First-principles data

Q: What does DFT-PBE give for PtY₂Ca (Pnma)?
A: The density is 6.00 g/cm³, the energy above competing phases is 64 meV/atom, the cohesive energy is 4.59 eV/atom and the states at Fermi level is 1.02 per eV per atom.

Task: estimate the DFT-HSE06 result for CdY₂Li₂Te₅ (P3m1).
Answer: formation energy -1.3 eV per atom

Task: estimate the DFT-PBE result for AgMn2Te4 (Fd-3m).
Answer: magnetic moment 1.0 μB per atom

Task: estimate the r2SCAN+rVV10 result for ordered BiI₁.₅Cl₁.₅ (F222).
Answer: formation energy -0.8 eV per atom

Q: What does DFT-HSE06 give for TiAg₂BaSe₄ (P2/c)?
A: The calculated band gap is 1.6 eV.

Q: What does DFT-r2SCAN give for CrPdTe₂ (P3̄m1)?
A: The magnetic moment is 0.0 μB per atom.

Task: estimate the DFT-r2SCAN result for CaSnB₂O₆ (P6₃/m).
Answer: volume 11 Å³ per atom
Experiment gives CaSnB2O6 (R-3) a volume of 10.96 Å³/atom (diffraction).

Q: What does r2SCAN+rVV10 give for ordered LiGa₀.₅Al₀.₅Te₂ (I4̄)?
A: The magnetic moment is 0.0 μB per atom.

Q: What does r2SCAN+rVV10 give for BiCs₂IO₆ (Fm3̄m)?
A: The Debye mean of the sound speeds is 3.08 km/s, the highest sound speed in any direction is 5.13 km/s, the lowest sound speed in any direction is 2.60 km/s, the acoustic impedance of a polycrystal is 36.9 MRayl and the least lattice thermal conductivity at 300 K by Cahill's model is 0.84 W/(m K).

Task: estimate the DFT-r2SCAN result for NpAsTe (P2₁/m).
Answer: density 9.11 g/cm³, energy above competing phases -38 meV/atom, cohesive energy 4.34 eV/atom and states at Fermi level 0.23 per eV per atom

Q: What does DFT-r2SCAN give for Cu₂Mg₂SmSb₃ (P3m1)?
A: The volume is 23 Å³ per atom.

Q: What does DFT-r2SCAN give for RhMnGe (Pnma)?
A: The formation energy is -0.5 eV per atom.

Q: What does r2SCAN+U give for Ni₂CsF₆ (Fd3̄m)?
A: The magnetisation is 0.27 T, the size of the spin polarisation at Fermi level is 100 % and the lead of parallel spins over the best other order is 43 meV per magnetic atom.

Q: What does DFT-r2SCAN give for BaAg₂S₂ (P3̄m1)?
A: The formation energy is -1.1 eV per atom.

Task: estimate the DFT-r2SCAN result for Dy₂O₃ (P6₃22) (remark: 4f moments left out).
Answer: magnetic moment 0.0 μB per atom

Task: estimate the r2SCAN+U result for Pb₈BeMn₈O₃₂B₇ (P1).
Answer: bulk modulus 67 GPa